Simulation summary

SrMnSbF (P4/nmm), (001) biaxial strain, ε = +1.5% | PBE | net spin moment 0.0 Bohr magnetons per atom
VSe$_{2}$ (P$\bar{3}$m1), lattice fixed to that of HfSe$_{2}$ | PBE+D3(BJ) | lowest ω$_{opt}$(Γ) (< 0 if imaginary) -32.94 cm⁻¹
SnNbGe2 (P-4m2) | vdW-DF-cx | V/N 28 Å^3/atom
alpha-NiS, +3.6% biaxial strain in (0001), no Poisson relaxation | PBE | lowest ω$_{opt}$(Γ) (< 0 if imaginary) 25.11 cm⁻¹
InAl$_{2}$Sb$_{3}$ (P1), +4.5% uniaxial deformation along [001], cell otherwise fixed | r²SCAN+D3(BJ)-ATM | reciprocal of the direction-averaged inverse hole effective mass 0.132 m₀ | strain-induced change in total energy 17.80 meV per atom | uniaxial stress σ (positive in tension) 3.984 GPa
CsRbGe$_{2}$Cl$_{6}$ (P4/mmm) | PBEsol | density 3.393 g cm⁻³ | avg. NN distance r$_{NN}$ 2.810 Å | unit-cell parameter a 5.205 Å | lattice parameter c 10.41 Å | ⟨d⟩ from the Ge site to its 6 NNs 2.603 Å
ordered CdSe$_{0.5}$Te$_{0.5}$ (P$\bar{4}$m2), (001) biaxial strain, ε = -2.4% | PBE+D3(BJ) | lowest ω$_{opt}$(Γ) (< 0 if imaginary) 29.59 cm⁻¹
RuRhAl$_{2}$ (P2/m), chemically ordered, P2/m | SevenNet-l3i5 (machine-learned potential) | formation energy per atom -0.9 eV atom⁻¹
LaF3 (P-3m1), at 12 GPa | PBEsol | lowest ω$_{opt}$(Γ) (< 0 if imaginary) 72.06 cm⁻¹ | one-third of the trace of the high-frequency dielectric tensor 2.613 | n$_{∞}$ (orientational average) 1.617 | birefringence (n$_{e}$ − n$_{o}$) 0.022; vs experimental value: LaF3 (P-3c1) at ambient pressure: refractive index = 1.592 (single crystal, at 1064 nm, 300 K)
AuCrTe$_{2}$ (P$\bar{3}$m1) | PBE | unit-cell parameter a 4.322 Å | lattice parameter c 5.901 Å | density 8.770 g cm⁻³ | avg. NN distance r$_{NN}$ 2.847 Å | distance from tellurium to the closest atom in its first coordination shell 2.812 Å | maximum distance from Te to its first-shell neighbors 2.993 Å
Bi$_{2}$Sb$_{2}$Se$_{3}$Te$_{3}$ (R3m), +2% strain applied along the [1$\bar{1}$00] axis | SevenNet-l3i5+D3(BJ) (machine-learned potential) | strain-induced change in total energy 1.337 meV per atom | uniaxial stress σ (positive in tension) 0.734 GPa
BiSbSTe$_{2}$ (Pm), (001) biaxial strain, ε = +1.5% | PBEsol | strain-induced change in total energy 2.653 meV per atom | mean in-plane stress σ$_{∥}$ (positive = tensile) 0.913 GPa
Li$_{2}$TeO$_{3}$ (Cc) | LDA | formation energy per atom -1.9 eV atom⁻¹
TlHClF (Ima2) | PBEsol | calculated E$_{g}$^dir 2.643 eV
Na$_{2}$GeO$_{3}$ (Cmc2$_{1}$), (001) biaxial strain, ε = -3% | r2SCAN | maximum distance from Ge to its first-shell neighbors 1.823 Å | lattice strain Δd/d$_{0}$ of the (001) planes 3.067 %
YNi$_{3}$Sn$_{2}$ (P$\bar{6}$2m) | PBE | formation energy per atom -0.5 eV atom⁻¹
wurtzite ZnSe (P6$_{3}$mc), (0001) biaxial strain, ε = -0.75% | Stillinger-Weber (force field) | V/N 23 Å^3/atom; vs experimental value: unstrained ZnSe (P63mc): volume = 22.39 Å³/atom (diffraction)
TaMoS$_{2}$Se$_{2}$ (P$\bar{6}$m2) | PBE+D3(BJ) | formation energy per atom -0.9 eV atom⁻¹
W$_{2}$Mo$_{2}$S$_{5}$Se$_{3}$, ultrathin sheet, +3.6% in-plane uniaxial strain perpendicular to the shortest lattice vector, other dimensions fixed | HSE06@PBE (remark: doubtful) | ionization potential 5.4 eV
NaSb (P4/mmm), lattice fixed to that of NaPb | MACE-MPA-0 (machine-learned potential) (remark: without LO-TO splitting) | highest phonon wavenumber at q = 0 (without LO–TO splitting) 137 cm⁻¹
MoAl (R-3m), on the lattice of TiAl | PBE | density of states N(E) averaged over approximately E$_{F}$ ± 0.2 eV 0.690 states/eV per atom | Fermi-surface average of v$_{F}$ 5.451 10⁵ m/s
WBiBr (P$\bar{6}$m2) | PBE+D3(BJ) | density of states N(E) averaged over approximately E$_{F}$ ± 0.2 eV 0.845 states/eV per atom
PtH4 (I41md), +2% biaxial strain in the (001) plane, other dimensions held | PBEsol (remark: without LO-TO splitting) | highest phonon wavenumber at q = 0 (without LO–TO splitting) 2289 cm⁻¹
ZnSnAs$_{2}$ (R3m) | PBEsol | density of states N(E) averaged over approximately E$_{F}$ ± 0.2 eV 0.084 states/eV per atom